compound & symmetry & system & method & remark & result & expt. \\
\hline
Gd$_{2}$Co$_{2}$B$_{3}$C & P1 & under an applied pressure of 3 GPa & DFT-PBEsol & - & cell length a 3.729 Å; length of lattice vector b 3.786 Å; c-axis lattice parameter 7.289 Å; D$_{calc}$ 7.799 g/cm^3; mean nearest-neighbor separation 1.919 Å; minimum first-shell distance around Gd 2.630 Å & - \\
Sn2CuO3 & Pmmn & - & r2SCAN+D3(BJ) & - & volume per atom 14 Å^3/atom & - \\
Mo$_{2}$TaV$_{3}$C$_{4}$ & P-3m1 & - & MACE-MPA-0 (machine-learned potential) & - & formation enthalpy -0.2 eV atom⁻¹ & - \\
Mg3Hg4STe6 & R3m & - & DFT-PBEsol & doubtful: the gap is so narrow that the bands may be crossed or inverted & computed lowest direct band-gap energy E$_{dir}$ 0.110 eV & - \\
MnRh2Al & P4/mmm & - & PBEsol+SOC & - & density of electronic states g(E) within roughly 0.2 eV on either side of the Fermi level 0.463 states/eV per atom; maximum atom-resolved spin moment 3.401 μB; largest absolute orbital contribution to an atom's magnetic moment 0.029 μB & - \\
NiGe2 & C2/m & - & DFT-r2SCAN & - & density of electronic states g(E) within roughly 0.2 eV on either side of the Fermi level 0.313 states/eV per atom & - \\
BaPbScTiO$_{6}$ & F-43m & - & DFT-HSE06 & - & net magnetic moment μ 0.1 μB per atom & - \\
Cu4ZnHgSn2Se4Te4 & Amm2 & - & vdW-DF2 & doubtful: it includes the strain energy of another functional's geometry & formation enthalpy -0.2 eV atom⁻¹ & - \\
BaGa$_{2}$HfO$_{6}$ & R-3 & - & rSCAN & - & volume per atom 15 Å^3/atom & - \\
B$_{2}$SbAs & Cm & uniaxially strained by +3% along [100], zero transverse strain & DFT-PBEsol & doubtful: two programs disagree under PBEsol & ΔE vs. the undeformed cell 11.18 meV/atom & - \\
Li$_{2}$PtBr$_{6}$ & Fm-3m & - & DFT-HSE06 & - & volume per atom 29 Å^3/atom & - \\
LaInS$_{2}$ & R-3m & - & PET-MAD-S 1.6 (machine-learned potential) & - & arithmetic mean of the Voigt and Reuss shear moduli 18.71 GPa; Young's modulus (Voigt–Reuss–Hill average) 49.46 GPa; elastic constant C$_{11}$ 78.91 GPa; elastic constant C$_{12}$ 33.36 GPa; elastic constant C$_{13}$ 32.55 GPa; elastic constant C$_{33}$ 63.90 GPa & - \\
AuNi$_{4}$In & Cmmm & - & HLE17 & - & density of electronic states g(E) within roughly 0.2 eV on either side of the Fermi level 0.856 states/eV per atom & - \\
V$_{4}$Al$_{3}$ & I4/mmm & - & DFT-r2SCAN & - & cell length a 3.133 Å; c-axis lattice parameter 20.24 Å; D$_{calc}$ 4.758 g/cm^3; mean nearest-neighbor separation 2.574 Å & - \\
trippkeite (CuAs$_{2}$O$_{4}$) & - & - & PBE0 & - & net magnetic moment μ 0.1 μB per atom & net moment = 0.15 μB/atom (at 1.85 K, by SQUID magnetometry, on randomly oriented crystals) \\
C$_{10}$H$_{7}$N$_{3}$ & P-1 & (010) in-plane biaxial strain of -1.2% & PET-MAD-S 1.6+D3(BJ) (machine-learned potential) & - & ΔE vs. the undeformed cell 0.218 meV/atom; average in-plane stress (tensile positive) -0.275 GPa & - \\